First-principles data

PBE+D3(BJ) gives WCTe (space group #36) a density of 10.85 g/cm³, an average nearest-neighbor distance ⟨dNN⟩ of 2.222 Å, an a of 2.963 Å, a unit-cell parameter c of 4.825 Å and a mean bond length between the W site and its 4 nearest neighbours of 2.175 Å. PBE+D3(BJ) predicts that copper monobromide-IV has a density of 5.673 g/cm³, an average nearest-neighbor distance ⟨dNN⟩ of 2.507 Å, an a of 3.808 Å, a unit-cell parameter c of 5.791 Å and a mean bond length between the Br site and its 4 nearest neighbours of 2.507 Å. In experiments on CuBr (F-43m), the density is 5.05 g/cm³. DFT-PBEsol gives Zr2BiLiSe6 (space group #25) a density of 5.090 g/cm³, an average nearest-neighbor distance ⟨dNN⟩ of 2.585 Å, an a of 5.160 Å, a b of 10.34 Å, a unit-cell parameter c of 5.335 Å and a mean radius of the first coordination shell around the selenium site of 2.709 Å. PBE+D3(BJ) gives GaSbTe3 (space group #160) a density of 6.672 g/cm³, an average nearest-neighbor distance ⟨dNN⟩ of 2.901 Å, an a of 4.125 Å, a unit-cell parameter c of 29.10 Å and a mean bond length between the Ga site and its 6 nearest neighbours of 2.884 Å. DFT-PBE gives orthorhombic SrSnO3 (space group Pnma) a density of 6.127 g/cm³, an average nearest-neighbor distance ⟨dNN⟩ of 2.181 Å, an a of 5.819 Å, a b of 8.191 Å, a unit-cell parameter c of 5.785 Å and a min. NN distance for Sn of 2.095 Å. Experimentally, SrSnO3 (Pnma) has a density of 6.56 g/cm³ (orthorhombic, powder, X-ray density) and a = 5.707, b = 8.064, c = 5.707 Å (diffraction, on the paper's own axes). DFT-PBE gives ordered Zr0.5Ti0.5Si (space group #65) a density of 4.945 g/cm³, an average nearest-neighbor distance ⟨dNN⟩ of 2.649 Å, an a of 3.784 Å, a b of 4.537 Å, a unit-cell parameter c of 7.638 Å and a mean bond length between the Zr site and its 12 nearest neighbours of 2.922 Å. DFT-PBE predicts that manganese monoselenide (space group #166) has a density of 5.655 g/cm³, an average nearest-neighbor distance ⟨dNN⟩ of 2.699 Å, an a of 3.823 Å, a unit-cell parameter c of 9.322 Å and a mean bond length between the Se site and its 6 nearest neighbours of 2.699 Å. When MnSe (cubic, Fm-3m) is measured, the density is 5.45 g/cm³ (298 K). DFT-PBEsol gives Ag2TaNbO6 (space group R3) a density of 8.124 g/cm³, an average nearest-neighbor distance ⟨dNN⟩ of 2.023 Å, an a of 5.475 Å, a unit-cell parameter c of 13.83 Å and a mean bond length between the Ag site and its 6 nearest neighbours of 2.564 Å. DFT-PBE gives MgPbSeTe (space group #156) a density of 4.837 g/cm³, an average nearest-neighbor distance ⟨dNN⟩ of 2.746 Å, an a of 4.721 Å and a mean bond length between the Mg site and its 4 nearest neighbours of 2.790 Å. DFT-r2SCAN predicts that B33 HfNi (space group Cmcm) has a density of 12.40 g/cm³, an average nearest-neighbor distance ⟨dNN⟩ of 2.621 Å, an a of 3.209 Å, a b of 9.804 Å, a unit-cell parameter c of 4.038 Å and a mean bond length between the Hf site and its 7 nearest neighbours of 2.669 Å. In experiments on HfNi (Cmcm), a = 3.22, b = 9.82, c = 4.12 Å (cell quoted from ICSD entry 638689, on the paper's own axes). DFT (LDA) gives HgS (space group P63mc) a density of 7.774 g/cm³, an average nearest-neighbor distance ⟨dNN⟩ of 2.526 Å, an a of 4.127 Å, a unit-cell parameter c of 13.48 Å and a mean bond length between the Hg site and its 4 nearest neighbours of 2.527 Å. Measurements on HgS (phase not stated) find a density of 8.1 g/cm³ (given as specific gravity). DFT-PBEsol gives Sc4ZnCdO8 (space group #216) a density of 4.651 g/cm³, an average nearest-neighbor distance ⟨dNN⟩ of 2.077 Å, an a of 8.851 Å and a mean bond length between the Sc site and its 6 nearest neighbours of 2.110 Å. DFT-PBEsol predicts that Hf3SiO8 (space group #65) has a density of 8.589 g/cm³, an average nearest-neighbor distance ⟨dNN⟩ of 1.916 Å, an a of 6.576 Å, a b of 6.591 Å, a unit-cell parameter c of 6.169 Å and a mean bond length between the Hf site and its 6 nearest neighbours of 2.069 Å. DFT-PBEsol gives wurtzite BAs (space group P63mc) a density of 5.239 g/cm³, an average nearest-neighbor distance ⟨dNN⟩ of 2.062 Å, an a of 3.359 Å, a unit-cell parameter c of 5.561 Å and a min. NN distance for B of 2.062 Å. When BAs (zincblende, F-43m) is measured, the density is 5.22 g/cm³ (300 K). DFT-PBEsol predicts that AlCuCoIr (space group #216) has a density of 11.59 g/cm³, an average nearest-neighbor distance ⟨dNN⟩ of 2.515 Å, an a of 5.807 Å and a mean bond length between the Ir site and its 8 nearest neighbours of 2.515 Å. DFT-PBEsol gives ordered Ga0.25In0.75Sb (space group #38) a density of 5.650 g/cm³, an average nearest-neighbor distance ⟨dNN⟩ of 2.740 Å, an a of 4.540 Å, a b of 9.090 Å, a unit-cell parameter c of 12.84 Å and a mean bond length between the In site and its 4 nearest neighbours of 2.809 Å. DFT (LDA) predicts that potassium tetrafluorogallate (space group #119) has a density of 3.571 g/cm³, an average nearest-neighbor distance ⟨dNN⟩ of 1.919 Å, an a of 7.195 Å, a unit-cell parameter c of 3.321 Å and a mean bond length between the K site and its 8 nearest neighbours of 2.635 Å. rVV10 predicts that TaWS3Se (space group #156) has a density of 7.465 g/cm³, an average nearest-neighbor distance ⟨dNN⟩ of 2.492 Å, an a of 3.322 Å, a unit-cell parameter c of 25.14 Å and a mean bond length between the Ta site and its 6 nearest neighbours of 2.516 Å. DFT-PBEsol gives InBaCsP2 (space group #115) a density of 3.657 g/cm³, an average nearest-neighbor distance ⟨dNN⟩ of 3.064 Å, an a of 5.038 Å, a unit-cell parameter c of 7.998 Å and a mean bond length between the Cs site and its 6 nearest neighbours of 3.682 Å. DFT-r2SCAN predicts that akimotoite (magnesium metasilicate) (at a pressure of 2.5 GPa) has a density of 3.857 g/cm³, an average nearest-neighbor distance ⟨dNN⟩ of 1.804 Å and a min. NN distance for Mg of 1.983 Å. Experimentally, MgSiO3 (ilmenite, R-3) at ambient pressure has a density of 3.82 g/cm³ (single crystal). rev-vdW-DF2 predicts that MgPbS2 (space group #156) has a density of 4.360 g/cm³, an average nearest-neighbor distance ⟨dNN⟩ of 2.549 Å, an a of 4.091 Å, a unit-cell parameter c of 7.769 Å and a mean bond length between the Mg site and its 4 nearest neighbours of 2.474 Å. rev-vdW-DF2 gives WPtS2Te2 (space group #156) a density of 8.765 g/cm³, an average nearest-neighbor distance ⟨dNN⟩ of 2.579 Å, an a of 3.501 Å, a unit-cell parameter c of 12.46 Å and a mean bond length between the Pt site and its 12 nearest neighbours of 3.096 Å. DFT-PBE predicts that Na2CuO2 (space group Immm) has a density of 3.467 g/cm³, an average nearest-neighbor distance ⟨dNN⟩ of 2.134 Å, an a of 3.008 Å, a b of 4.544 Å, a unit-cell parameter c of 9.921 Å and a mean bond length between the Cu site and its 4 nearest neighbours of 2.000 Å. rev-vdW-DF2 gives ScGa2BN4 (space group #187) a density of 3.452 g/cm³, an average nearest-neighbor distance ⟨dNN⟩ of 1.842 Å, an a of 3.188 Å, a unit-cell parameter c of 13.73 Å and a mean bond length between the Sc site and its 3 nearest neighbours of 1.841 Å.